DFT results

K2TlAgF6 (space group #225) by r2SCAN meta-GGA → formation energy -2.24 eV/atom
ZrTiTaB6 (space group P6mm) by r2SCAN meta-GGA → magnetic moment 0.00 μB/atom
indium sesquitelluride (space group #4) by r2SCAN+rVV10 → density 5.36 g/cm³, cohesive energy 2.87 eV/atom [experiment: In2Te3 (F-43m): cohesive energy 2.72 eV per atom (heats of formation); In2Te3 (β, sphalerite, F-43m): density 5.73 g/cm³]
Sr2Ta2W2O13 (space group #139) by r2SCAN meta-GGA → volume 13.1 Å³/atom
Na2Li2P2S6 (space group #12) by r2SCAN meta-GGA → volume 21.2 Å³/atom
Rb2BeF4 (space group Fddd) by r2SCAN meta-GGA → magnetic moment 0.00 μB/atom
BaSrTh2O6 (space group #11) by r2SCAN meta-GGA → formation energy -3.62 eV/atom
SrCuN (space group #62), anion: N by r2SCAN meta-GGA → energy of hydrolysis to NH3 -3.16 eV per H₂O
4H-germanium by r2SCAN+rVV10 → density 5.34 g/cm³, energy above competing phases 8 meV/atom, cohesive energy 4.05 eV/atom [experiment: Ge (Fd-3m): density 5.36 g/cm³ (298 K); Ge (diamond, Fd-3m): cohesive energy 3.9 eV per atom]
MgNiO2 (space group #227) by r2SCAN meta-GGA → formation energy -2.06 eV/atom
YHSe (space group #187) by r2SCAN meta-GGA → theoretical band gap 2.07 eV
Cs3AgPt2Te4 (space group #12) by r2SCAN meta-GGA → bulk modulus 27 GPa
silver monoiodide (space group #185) by r2SCAN+rVV10 → magnetic moment 0.00 μB/atom
thallium monofluoride (space group #215) by r2SCAN+rVV10 → magnetic moment 0.00 μB/atom
KLu2AuO4 (space group #164) by HSE06 hybrid DFT → theoretical band gap 3.66 eV
BaPb2TeO6 (space group #12) by r2SCANh → energy above competing phases 35 meV/atom
MoIr3 (space group Pm-3m) by r2SCAN meta-GGA → theoretical band gap 0.00 eV
HfClF3 (space group Pnma) by r2SCAN meta-GGA → formation energy -3.48 eV/atom
Cd3AsSe4I (space group #186) by HSE06 hybrid DFT → theoretical least direct gap 2.88 eV
NaCu4S4 (space group #10) by r2SCAN meta-GGA → formation energy -0.43 eV/atom
W2CCl2 (space group #164) by HSE06 hybrid DFT → theoretical band gap 0.93 eV
NaAuS (space group Fddd) by HSE06 hybrid DFT → theoretical band gap 2.84 eV
lithium cobalt dioxide (space group #33) by r2SCAN meta-GGA → volume 10.7 Å³/atom [experiment: LiCoO2 (R-3m): volume 8.04 Å³/atom (298 K, diffraction)]
TaRhP (space group #62) by r2SCAN meta-GGA → density 12.40 g/cm³, energy above competing phases 35 meV/atom, states at Fermi level 0.56 per eV per atom